{"compound": "wurtzite gallium phosphide", "method": "DFT-r2SCAN", "ρ [g/cm3]": 4.129, "mean distance to the closest neighbouring atom [Å]": 2.358, "unit-cell edge length a [Å]": 3.841, "lattice parameter c [Å]": 6.337, "average Ga-site bond length (4 nearest neighbors) [Å]": 2.360, "observed": "GaP (F-43m): density 4.13 g/cm³ (theoretical density); GaP (P63mc): a = 3.842, c = 6.335 Å (nanostructure, synchrotron X-ray diffraction)"}
{"compound": "Mg5ZnO6", "space_group": "C2/m", "system": "-3% biaxial strain in the (001) plane", "method": "DFT-PBE", "unit-cell edge length a [Å]": 12.74, "b-axis lattice constant [Å]": 2.926, "lattice parameter c [Å]": 6.113, "ρ [g/cm3]": 4.231, "mean distance to the closest neighbouring atom [Å]": 2.066, "d_min(Mg–first shell) [Å]": 2.060}